With r2SCAN+rVV10, we obtain for the Ag3SeF2(010) surface (Immm, No. 71) a specific surface energy of 0.50 J m⁻².
Calculations on the Ta-Au-Be compound TaAuBe (Pnma, No. 62) with DFT (r2SCAN) yield an average volume per atom of 14.1 A^3/atom.
Calculations on BaGaF5 (P212121) with a fit to the RPA's screening (on r2SCAN's bands) yield a screening parameter μ of 1.45 Å⁻¹.
Calculations on the (0001) surface plane of W-Ru compound WRu3 (P6_3/mmc, No. 194) with DFT (r2SCAN) yield a r²SCAN adsorption energy of H2O of -0.65 eV, a r²SCAN adsorption energy of NH3 of -1.05 eV and a ΔE_ad(H2O) − ΔE_ad(NH3) from DFT with r²SCAN of 0.402 eV.
Calculations on the Cu2Ga2Te3S(11-1) surface (C2, No. 5) with HSE06, as a correction to r2SCAN+rVV10 yield a HSE06 ionisation potential (IP) of 5.32 eV and an E_vac − E_CBM (HSE06, most stable face) of 3.84 eV.
With r2SCAN+rVV10, we obtain for the chromium titanium telluride CrTiTe4 (C2/m, No. 12) an energy of exfoliation of 21.23 meV Å⁻².
Calculations on the Pd-Pb compound Pd3Pb (Pm-3m, No. 221) with DFT (r2SCAN) yield an average volume per atom of 16.9 A^3/atom. When it is measured, the volume is 16.16 Å³/atom (diffraction).
Calculations on Cs2GaF5 (P4/mmm) with r2SCAN+rVV10 yield a bulk modulus B of 28 GPa.
Calculations on the tantalum carbide Ta3C2 (P-3m1, No. 164) with DFT (r2SCAN) yield a surface energy of the most stable facet and termination of 2.47 J m⁻² and a Φ (lowest-energy face, lowest-energy termination) of 4.84 eV.
With DFT (r2SCAN), we obtain for the Mn-Ga-Al compound MnGa4Al (I4/mcm, No. 140) an average energy of a set of vacancies of 0.77 eV.
Calculations on the zirconium telluride ZrTe (P4/nmm, No. 129) with DFT (r2SCAN) yield a calculated band gap of 0.00 eV.
Calculations on the sodium titanium oxide Na4Ti5O12 (Cm, No. 8) with DFT (r2SCAN) yield a ρ of 3.59 g/cm3, a decomposition energy ΔE_d (compound minus competing phases) of 48 meV per atom and a cohesive energy per atom of 5.88 eV/atom.
With DFT (r2SCAN), we obtain for the U-Co-Ga compound UCoGa5 (P4/mmm, No. 123) a ρ of 8.93 g/cm3, a decomposition energy ΔE_d (compound minus competing phases) of -27 meV per atom, a cohesive energy per atom of 3.86 eV/atom and a density of states at the Fermi energy of 0.46 per eV per atom. Experimentally, UCoGa5 (P4/mmm) has a density of 8.88 g/cm³ (HoGa5Co type, single crystal, X-ray density, X-ray diffraction).
Calculations on the bismuth manganese titanium oxide Bi16MnTi15O56 (P-1, No. 2) with DFT (r2SCAN) (remark: the magnetic order is undecided) yield a maximum local magnetic moment of 2.52 μ_B and a saturation magnetic polarisation J_s of 0.03 T.
With DFT (r2SCAN), we obtain for the (311) surface plane of manganese scandium oxide MnSc2O4 (Fd-3m, No. 227) a specific surface energy of 1.50 J m⁻².
Calculations on the ruthenium oxide RuO3 (P6_322, No. 182) with DFT (r2SCAN) yield a calculated band gap of 0.00 eV.